DFT results

| Crystal | Space group | System | observed | Functional | Remark | Result |
|---|---|---|---|---|---|---|
| Zr3S | Cmcm | (010) surface, 15.0 Å film | - | r²SCAN | - | electronic density of states near the Fermi level (within about 0.2 eV) 0.911 states/eV per atom |
| tetragonal UCuSb2 | P4/nmm | - | - | LDA | - | magnetic moment per atom 0.57 μ_B/atom |
| monoclinic Na2ScSbSe2S2 | P2/m | - | - | r²SCAN | - | θ_D^el 325.1 K |
| hexagonal Pd5AgSn3 | P63/mcm | V_Pd[0] center (11-fold site), 36-atom cell, from the pure elements | - | PET-OMAD-S (machine-learned potential) | - | formation energy 0.73 eV |
| tetragonal HfPd14Ag | P4/mmm | V_Pd[0] center (site 1 of 5), 32-atom cell, from the pure elements | - | mBEEF | doubtful: it includes the strain energy of another functional's geometry | formation energy 1.42 eV |
| NiCu5Al6 | Cmmm | (010) surface, 12.3 Å film | - | r2SCAN+rVV10 | doubtful: the k-mesh, or the interpolation on it, may be too coarse | work function φ 4.68 eV |
| tetragonal Mn2Fe4Pt3Ni3 | P4mm | - | - | PBEsol | - | electronic density of states near the Fermi level (within about 0.4 eV) 0.951 states/eV per atom; spin polarization P close to the Fermi level -27.20 %; G_VRH 96.81 GPa; aggregate Young's modulus Y (VRH) 250.9 GPa; elastic modulus C11 373.4 GPa; elastic modulus C12 73.65 GPa |
| Al5P2AsSb2 | Imm2 | (100) surface, 8.2 Å film | - | optB86b-vdW | doubtful: it includes the strain energy of another functional's geometry | surface energy 0.82 J/m² |
| HfTiNi2SiGe | Cm | - | - | PBEsol | - | ΔE_f -0.80 eV per atom |
| L21 ZrAu2In | - | Zr_In[0] center, 32-atom cell | - | r²SCAN | - | mean outward relaxation of the nearest neighbours around the defect -0.109 Å; max. displacement of host atoms 0.120 Å |
| Cs4AuBr3 | Cmmm | Te substituting for Br (site 1 of 2), 1 in 12 | - | PBEsol | doubtful: two programs disagree under PBEsol | largest atomic spin magnetic moment 0.719 μ_B |
| scrutinyite (PbO2) | - | - | a = 4.947, b = 5.951, c = 5.497 Å (diffraction, on the paper's own axes) | r²SCAN | - | unit-cell parameter a 5.045 Å; lattice constant b 5.949 Å; unit-cell edge length c 5.481 Å |
| Fe2Ge | - | (110) film, about 11 Å thick, with Ru for the outermost Fe | - | HSE06 | - | calculated energy gap 0.00 eV |
| Mn3Ge | R-3m | - | Mn3Ge (phase not stated): band gap 0 eV (a metal, no gap) | HSE06 | - | calculated energy gap 0.00 eV |
| orthorhombic Te | P212121 | (010) surface, 8.5 Å film | - | PBEsol | - | surface energy 0.17 J/m² |
| monoclinic Na2HgF4 | C2/m | (001) surface, 15.3 Å film | - | r²SCAN | - | surface energy 0.29 J/m² |
| monoclinic Ba2CuTeO6 | C2/m | - | - | r2SCAN+D3(BJ)-ATM | - | largest atomic spin magnetic moment 0.672 μ_B |
| Mn3Fe | I4/mmm | - | - | r²SCAN | doubtful | magnetic moment per atom 0.08 μ_B/atom |
| orthorhombic LuZn2 | Imma | - | - | PBEsol | - | calculated energy gap 0.00 eV |
| rock-salt InN | - | - | - | PBEsol | - | calculated HOMO-LUMO energy gap ΔE_HL 0.000 eV |
| MoGeSi | P4/mmm | (110) surface, 4.6 Å film | - | r²SCAN | - | mean nearest-neighbour distance 2.551 Å; film thickness (nucleus to nucleus) 2.825 Å; smallest interatomic separation 2.487 Å |
| NaLi2AcP2 | P-3m1 | - | - | r2SCAN+SOC | - | calculated widest gap in the density of states around E_F 1.224 eV; calculated HOMO-LUMO energy gap ΔE_HL 1.224 eV |
| cubic MnRhCoGa | F-43m | - | - | r²SCAN | - | mean atomic volume 12.8 Å³ per atom |
| rhombohedral Ag2Cu7 | R-3 | - | - | r²SCAN | - | unit-cell parameter a 4.584 Å; unit-cell edge length c 19.07 Å; theoretical density 9.480 g/cm³; mean nearest-neighbour distance 2.542 Å; smallest interatomic separation 2.490 Å |